Computed values

rhombohedral Bi1 Sc2 Te1 [R3̄m] was studied in r²SCAN+rVV10, where its bulk modulus equals 67 GPa.
CrB-type vanadium monoboride was studied in anisotropic Eliashberg theory in r²SCAN, where its superconducting transition temperature from anisotropic Eliashberg theory in r2SCAN, including any correction for spin-orbit coupling equals 0.0 K.
Within strained cells' stresses (r²SCAN+rVV10), orthorhombic ordered InAs₀.₂₅P₀.₇₅ [Amm2] is found to have a longitudinal elastic modulus (AMSET input) of 111 GPa.
Within r2SCAN, hexagonal Cu1 Sm1 Sn1 [P6₃/mmc] is found to have a plasma frequency anisotropy ωp,mid/ωp,max along the principal axes of 1, a solar absorptance of a flat surface of 49 %, a luminous transmittance in daylight (10 nm film) of 41 %, a −Re(ε)/Im(ε) at a wavelength of 250 nm of 0.219, a reflectivity at 250 nm of 48 % and a variation of reflectance R with polarisation at 250 nm of 9 points.
Within r2SCAN, monoclinic As1 Mg1 P1 Si1 [Cc] is found to have a net magnetic moment μ of 0.00 μB/atom.
Within evGW0 from r²SCAN, orthorhombic barium yttrium oxide (BaY₂O₄) [Pnma] is found to have a minimum vertical QP gap in eigenvalue-only self-consistent GW with fixed W (evGW0) of 5.72 eV.
Within r²SCAN+rVV10, trigonal In1 Pt2 Te3 [P3̄m1] is found to have a mean atomic volume of 24.8 Å³/atom.
Within phonons alone in PBEsol, with the spins held in order, at 300 K, L12 MnZn₃ [Pm3̄m] is found to have a phonon-limited electron mean free path at room temperature of 11.4 nm and a resistivity due to electron-phonon scattering at room temperature of 15.94 uOhm cm.
Sr3GeO [Pnma] was studied in r2SCAN, where its mean atomic volume equals 25.8 Å³/atom. Measurements on it find a volume of 25.73 Å³/atom (diffraction).
Within r2SCAN, a (0 6 1)-oriented orthorhombic Cu2 Sn1 Th2 surface [Cmmm] is found to have a surface energy γ of 1.26 J/m^2.
Within HSE06, monoclinic Li11 Sb5 Zr1 [Cm] is found to have a calculated E_gap with SO coupling of 0.74 eV.
Within HSE06, rhombohedral ordered Mg₂Ge₀.₅Si₀.₅ [R3̄m] is found to have a calculated minimum direct band gap of 1.32 eV.
monoclinic ordered ZnSn₀.₅Si₀.₅N₂ [Pc] was studied in r2SCAN, where its mean atomic volume equals 11.8 Å³/atom.
triclinic Ac1 B1 N2 [P1̄] was studied in DD-r²SCANH with spin-orbit coupling, where its offset of the lowest direct gap above the band gap computed with DD-r²SCANH equals 0.15 eV.
Within HSE06, orthorhombic La4 O4 Se3 [Amm2] is found to have a calculated VBM–CBM gap of 2.25 eV. When La4 O4 Se3 (Amm2) is measured, the band gap is 1.89 eV (diffuse reflectance).
Within r2SCAN, tetragonal Ba1 In3 Mg1 [I4̄m2] is found to have an avg. imaginary dielectric constant from band-to-band transitions (800–2500 nm) of 25.8, an average C_abs/V of a small sphere in water (λ = 700–1350 nm) of 5.2 μm² per μm³ and an average C_abs/V of a small sphere in water (λ = 400–700 nm) of 13.4 μm² per μm³.
hexagonal Au4 Sr1 Zn6 [P6̄m2] was studied in Ziman's formula (on r²SCAN's electron-phonon coupling, with PBEsol's spin-orbit correction), where its phonon-limited TCR at room temperature (r2SCAN, including any SOC correction) equals 0.344 % per K.
Within r²SCAN+U, Sr2NiWO6 [I4/m] is found to have a frequency of the lowest-lying optical mode of 26 cm⁻¹.
trigonal C2 Ti1 V3 Zn2 [P3m1] was studied in phonons alone in r²SCAN, at 300 K, where its r2SCAN electron mean free path at room temperature, including any spin-orbit correction equals 2.6 nm and its resistivity due to electron-phonon scattering at room temperature equals 84.66 uOhm cm.
Within r2SCAN, rhombohedral Pb1 Tl1 [R3̄m] is found to have a mean atomic volume of 30.6 Å³/atom.
Within r²SCAN's bands fitted to HSE06's (with spin-orbit coupling), trigonal Ca1 P2 Zn2 [P3̄m1] is found to have a HSE06+SOC band gap of the bands used of 1.51 eV.
monoclinic Se3 Ta2 [P2₁/m] was studied in r²SCAN+rVV10, where its current spin polarisation (positive for majority spin) equals 0.00 %, its rms electron velocity at the Fermi level equals 3.01 10⁵ m/s, its min. plasma freq. over all directions equals 1.44 eV, its bulk resistivity times mean free path, ρ0λ equals 36.0 10⁻¹⁶ Ω m², its ρ0λ along the optimal transport axis equals 20.1 10⁻¹⁶ Ω m² and its product of bulk resistivity and mean free path along the least favourable axis equals 76.4 10⁻¹⁶ Ω m².
a (1 0 2)-oriented orthorhombic Ge1 O1 Se2 Sr1 surface [P2₁2₁2₁] was studied in r²SCAN+rVV10, where its VBM depth below vacuum equals 5.87 eV.
Within r2SCAN, brownmillerite Sr₂In₂O₅ [Ima2] (remark: without LO-TO splitting) is found to have an ω_max(Γ) of 687 cm⁻¹.